DFT results

hexagonal S4SnW [P-6m2] by DFT (LDA) → theoretical band gap 0.0 eV
trigonal BaBi2O6 [P-31m] by DFT-HSE06 → theoretical band gap 2.9 eV [measured: band gap 2.6 eV (powder, 295 K, diffuse reflectance)]
BiSc3S2Te4 [R3m] by HISS → theoretical band gap 1.5 eV
SrMgIn2 [Fm-3m] by DFT-HSE06 → theoretical band gap 0.0 eV